First-principles data

r2SCAN+rVV10 predicts that a neutral missing silver atom (V_Ag) in Ag₂GeTeS₂ (space group Cmc2₁) has a change of the net moment by a vacancy of 0.00 μB.
r2SCAN+rVV10 predicts that La3ZnO (space group Imma) has a net moment of 0.00 μB per atom.
hybrid DFT (HSE06) gives VO2(B) (space group C2/m) a volume of 11.3 Å³ per atom. As measured, it has a volume of 11.42 Å³/atom (diffraction).
DFT (r2SCAN) gives SiB₃ (silicon triboride) (space group Imma) a net moment of 0.00 μB per atom.
DFT (r2SCAN) gives Mg2ZrO4 (space group Imma) a shear modulus of 75 GPa and a Young's modulus of 191 GPa.
DFT (r2SCAN) gives Rh₃CuZn₄ (space group I4/mmm) a net moment of 0.00 μB per atom.
DFT (r2SCAN) predicts that the (011) surface of Nb₃SnC (space group Cmcm) has a surface energy of 2.04 J/m².
DFT (r2SCAN) gives Nb₄WSi₃ (space group I4/mcm) a density of 8.50 g/cm³, an energy above competing phases of -7 meV/atom, a cohesive energy of 6.60 eV/atom and a states at Fermi level of 0.64 per eV per atom.
DFT (r2SCAN) predicts that Sr₂CuN₂ (space group I4/mmm) (remark: the magnetic order is undecided) has a largest atomic moment of 0.27 μB, a magnetisation of 0.00 T, a size of the spin polarisation at Fermi level of 0.00 % and a lead of parallel spins over the best other order of -2 meV per magnetic atom.
r2SCAN+rVV10 gives the (11-20) surface of wurtzite indium antimonide (space group P6₃mc) a surface energy of 0.49 J/m².
DFT (r2SCAN) gives MoAl (space group P4/nmm) a bulk modulus of 178 GPa.
r2SCAN+rVV10, against HSE06's band edges gives a nickel interstitial defect (Niᵢ) in TlI-type tin monosulfide a defect's donor level, below the conduction-band bottom of 0.39 eV and a defect's deepest level, from the nearer band edge of 0.18 eV.
r2SCAN+rVV10 predicts that the (103) surface of ThTiO₄ (space group I4₁/a) has a surface energy of 1.47 J/m².
DFT (r2SCAN) predicts that Zn₄Se₃S (space group P-43m) has a net moment of 0.00 μB per atom.
r2SCANh gives Hg2AuAlSe4 (space group I-42m) an energy of formation of -0.45 eV per atom.
hybrid DFT (HSE06) gives wurtzite-stannite Cu₂MgSiSe₄ a theoretical band gap of 2.10 eV.
DFT (r2SCAN) gives the (211) surface of LaMg4Al2 (space group P42/mnm) a surface energy of 0.86 J/m².
the study of adsorption in HSE06+D4 (starting from r2SCAN's structures) predicts that the (100) surface of Mg₆Ni (space group P-1) has an adsorption energy of OH by HSE06+D4 of -1.95 eV, an adsorption energy of Cl by HSE06+D4 of -2.29 eV and an adsorption energy of Cl less that of OH by HSE06+D4 of -0.35 eV.
r2SCAN+rVV10 gives the (001) surface of LaIn₃I₆ (space group P2₁/c) an ionization potential of 5.89 eV.
DFT (r2SCAN) gives the (20-25) surface of Sm₂Rh₃Ge (space group R-3m) a work function of 3.47 eV.
hybrid DFT (HSE06) gives Co2SiO4 (space group Imma) an energy of formation of -2.09 eV per atom. As measured, Co2SiO4 (Pnma) has a formation enthalpy of -353 kcal/mol, or -2.19 eV/atom (single crystal, 298 K).
derived from HSE06, and from the study of doping limits (r2SCAN, against HSE06's band edges) gives Sr2ZnMoO6 (space group I4/m) a span between the two doping limits of 2.21 eV.
r2SCANh gives Cu₈MnAl₁₅O₃₂ (space group C2/m) an energy of formation of -2.52 eV per atom.
OFR2 predicts that Zr₄N₅ (space group C2/m) has a density of 6.12 g/cm³ and a states at Fermi level of 0.21 per eV per atom.